Computed values

| compound | symmetry | method | result | observed |
|---|---|---|---|---|
| CdZnS₂ | Cm, No. 8 | r2SCAN + SOC | SOC-corrected r2SCAN band gap 1.93 eV | - |
| Ca₃SnSe₄ | Cmmm, No. 65 | r2SCAN+rVV10 | closest Ca–Se contact distance 2.94 Å; closest Sn–Se contact distance 3.00 Å | - |
| double perovskite LiPr₂RuO₆ | - | DFT-r2SCAN | electron mass 21° off the [101] direction 1.9 m_e; electron mass parallel to the b-axis 3.8 m_e; electron mass 14° off the [101̄] direction 4.9 m_e | - |
| K₂TlRh₃F₁₂ | R3̄m, No. 166 | DFT-r2SCAN | principal component of the electric field gradient at the rhodium site -12.4 ×10²¹ V/m²; Rh-site field-gradient asymmetry parameter 0.06 | - |
| CaSn₃Se₄ | Cmmm, No. 65 | r2SCAN+rVV10 | partial DOS of Ca 3d states at EF per eV and Ca atom 0.001; partial DOS of Sn 5s states at EF per eV and Sn atom 0.001; partial DOS of Sn 5p states at EF per eV and Sn atom 0.006; partial DOS of Se 4p states at EF per eV and Se atom 0.001 | - |
| La₂Pd₃ZnGa₄ | P4̄m2, No. 115 | DFT-r2SCAN | lightness in the CIE L*a*b* color space 81; CIE a* 2; color parameter b* 9; C* (CIELAB color) 9 | - |
| Ni2Cu8Zn | C2/m | DFT-r2SCAN | worst-axis resistivity scaling figure of merit ρ0 × λ 8.28 ×10⁻¹⁶ Ω m² | - |
| Cs₂TcOF₅ | I4mm, No. 107 | DFT-r2SCAN | Tc quadrupolar coupling magnitude 48.8 MHz; position of the highest-frequency peak in the technetium NQR spectrum 8.13 MHz; principal component of the electric field gradient at the oxygen site 9.72 ×10²¹ V/m²; O-site field-gradient asymmetry parameter 0.75; O quadrupolar coupling magnitude 6.02 MHz; position of the highest-frequency peak in the oxygen NQR spectrum 1.66 MHz | - |
| SrNb₂O₆ | C2/m, No. 12 | DFT-HSE06 | computed lowest direct bandgap 5.21 eV; computed fundamental gap including spin–orbit effects 5.21 eV | SrNb2O6 (P21/c): band gap 4.18 eV (powder, UV-vis diffuse reflectance absorption edge) |
| ScRh₄Sn₆ | I4̄2m, No. 121 | DFT-r2SCAN | R(450 nm) 50 %; R(550 nm) 51 %; R(633 nm) 47 %; R(650 nm) 46 % | - |
| KMgPuCl6 | P-31c | r2SCAN+rVV10 | average volume per atom 29 Å3/atom | - |
| Zr₂V₄Zn₃N₃ | C2/c, No. 15 | DFT-r2SCAN | heat of formation -1.0 eV/atom | - |